Simulation summary

[r²SCAN+rVV10] Pt5Hf4SnS20 (P2/m): net magnetization = 0.0 Bohr magnetons per atom
[r2SCAN meta-GGA] Ca2MgIrO6 (P21/c): mean atomic volume = 11 Å3/atom
[r2SCAN meta-GGA] Li8Cu16GaSi7 (Fm-3m): ρ_calc = 5.95 g cm⁻³, energy above the lowest-energy combination of other phases = 16 meV/atom, cohesive energy = 3.66 eV atom⁻¹, density of states at the Fermi level = 0.23 per eV per atom
[r2SCAN meta-GGA] Pb2SnGeS4 (R3m), (01-18) surface: γ_surf = 0.2 J m⁻²
[r2SCAN meta-GGA] chromium diboride (P63/mmc), (10-12) facet: γ_surf = 2.7 J m⁻²
[r²SCAN+U] CrHfSbO6 (Pnc2) (remark: without scattering by spins): r2SCAN+U phonon thermal conductivity in the a direction at 300 K from Boltzmann transport theory = 14.54 W/m-K, lattice thermal conductivity along the b axis at 300 K (BTE, r2SCAN+U) = 12.76 W/m-K, c-axis lattice thermal conductivity at 300 K from the Boltzmann transport equation with r2SCAN+U = 8.70 W/m-K, largest principal value of the r2SCAN+U BTE lattice thermal conductivity tensor at 300 K = 14.54 W/m-K, orientation-averaged κph at 300 K with all elements monoisotopic (Boltzmann transport, r2SCAN with a Hubbard U correction) = 12.11 W/m-K
[DD-RSH-CAM] beryllium silicon nitride (P-4m2): calculated difference between the lowest direct and fundamental band gaps (E_dir − Eg) in DD-RSH-CAM = 0.19 eV
[r²SCAN+rVV10] vanadium(V) oxide (C2/m): shear modulus μ = 30 GPa, Young's modulus (Y) = 77 GPa
[r2SCAN meta-GGA] ordered Mg0.5Zn0.5AlSbTe (Pmn21): mean atomic volume = 30 Å3/atom
[the Hubbard-I limit (on PBEsol, with multiplets scaled to measurement)] Sm2O3 (Ia-3): Hubbard-I f-ion valence = 3, energy cost of promoting an electron from the occupied bands into the f states within Hubbard-I = 4.5 eV
[r²SCAN+U] Cu4Ti3O8 (R32): enthalpy of formation = -2.1 eV atom⁻¹
[HSE06 hybrid DFT] rock-salt LaP (Fm-3m): calculated minimum vertical gap between the valence and conduction bands = 0.53 eV